TiRh3 (R-3m) by DFT (PBEsol) -> volume 13.7 Å3/atom [experimental value: TiRh3 (Pm-3m): volume = 13.96 Å³/atom (diffraction)]
Na<sub>2</sub>Li<sub>2</sub>SnO<sub>4</sub> (C2/m) by r2SCAN meta-GGA (remark: without LO-TO splitting) -> ω<sub>max</sub>(Γ) 606 cm-1
ordered Hg<sub>0.5</sub>Zn<sub>0.5</sub>S (Cm) by HSE06 hybrid DFT -> calculated smallest direct gap 1.526 eV
CaYPt<sub>4</sub>Zn<sub>2</sub> (P-6m2) by N12 -> DOS within ~0.2 eV of E<sub>F</sub> 0.397 states/eV per atom
K<sub>2</sub>CrO<sub>2</sub> (P-3m1) by PBEsol+U -> volume 19.0 Å3/atom
CaYPd4Zn2 (P-6m2) by TM -> E<sub>f</sub> -0.61 eV per atom
TiPd (P4/mmm) by HSE06 hybrid DFT -> volume 15.6 Å3/atom [experimental value: TiPd (Pm-3m): volume = 16.08 Å³/atom (diffraction)]
ordered Cs<sub>1.5</sub>Na<sub>0.5</sub>Mo<sub>0.5</sub>W<sub>0.5</sub>O<sub>4</sub> (P3m1) by HSE06 hybrid DFT -> lattice constant a 6.422 Å, lattice constant c 8.298 Å, crystallographic density D<sub>x</sub> 4.647 g/cm³, mean nearest-neighbour distance 2.093 Å
NaMnSe<sub>2</sub> (I-4m2) by HSE06 hybrid DFT (remark: doubtful: it relaxed to a cell whose proportions differ from the given one's by over 8%) -> DOS within ~0.2 eV of E<sub>F</sub> 0.265 states/eV per atom, spin polarization near the Fermi level 99.88 %, largest on-site spin moment 4.364 μB
Cu<sub>2</sub>HgSiS<sub>4</sub> (Pc), applied [001]–[010] shear of +4.5% by r2SCAN meta-GGA -> elastic strain energy 3.328 meV per atom, shear stress σ<sub>s</sub> 1.228 GPa
wolframite-type zinc molybdate, uniaxial [001] strain of +1.5% by r2SCAN meta-GGA -> elastic strain energy 1.504 meV per atom, uniaxial stress (+ tensile, − compressive) 2.951 GPa
Au3Rb2KCs3I3 (Cm) by DFT (PBEsol) -> E<sub>f</sub> -0.86 eV per atom
TaVGa2 (Amm2) by r2SCAN meta-GGA (remark: without LO-TO splitting) -> ω<sub>max</sub>(Γ) 312 cm-1
Pb<sub>4</sub>CdTe<sub>5</sub> (Immm) by r²SCAN+rVV10 -> calculated E<sub>g</sub> 0.32 eV
ordered Mg<sub>0.5</sub>Zn<sub>0.5</sub>O (C2/m), uniaxial [010] strain of -1% by DFT-LDA -> volume 9.2 Å3/atom
SrGaB<sub>2</sub>O<sub>6</sub> (R-3), -0.5% (0001) biaxial strain by HSE06 hybrid DFT -> volume 11.3 Å3/atom
Zr<sub>4</sub>Sc<sub>2</sub>C<sub>3</sub> (C2/m) by DFT (PBEsol) -> minimum optical phonon frequency ω<sub>min</sub> at the Γ point (imaginary modes negative) 152.2 cm-1
α-antimony(III) telluride by rev-vdW-DF2 -> volume 32.7 Å3/atom [experimental value: volume = 31.24 Å³/atom (diffraction)]
KInSTe (Cc), lattice fixed to that of AgInSTe by r2SCAN meta-GGA -> minimum optical phonon frequency ω<sub>min</sub> at the Γ point (imaginary modes negative) 50.03 cm-1
LiInS<sub>2</sub> (lithium thioindate) (Pmn2<sub>1</sub>) by HSEsol -> calculated smallest direct gap 2.155 eV [experimental value: LiInS2 (Pna21): band gap = 3.54 eV (single crystal)]
ordered In<sub>0.25</sub>Al<sub>0.5</sub>Ga<sub>0.25</sub>As<sub>0.25</sub>Sb<sub>0.75</sub> (Pm) by HSE06 hybrid DFT -> volume 28.9 Å3/atom
CuNi<sub>4</sub>AlP (P4/mmm) by r²SCAN+rVV10 -> DOS within ~0.2 eV of E<sub>F</sub> 0.466 states/eV per atom
La<sub>2</sub>PdGa (Amm2) by vdW-DF-cx -> DOS within ~0.2 eV of E<sub>F</sub> 1.119 states/eV per atom, mean Fermi velocity ⟨v<sub>F</sub>⟩ 2.330 10⁵ m/s
LiBa2NS (P4/mmm) by PET-OMat-S (machine-learned potential) -> Voigt–Reuss–Hill shear modulus 27.17 GPa, aggregate Young's modulus Y (VRH) 67.68 GPa, C11 102.3 GPa, C12 34.91 GPa, C13 12.41 GPa, C33 82.29 GPa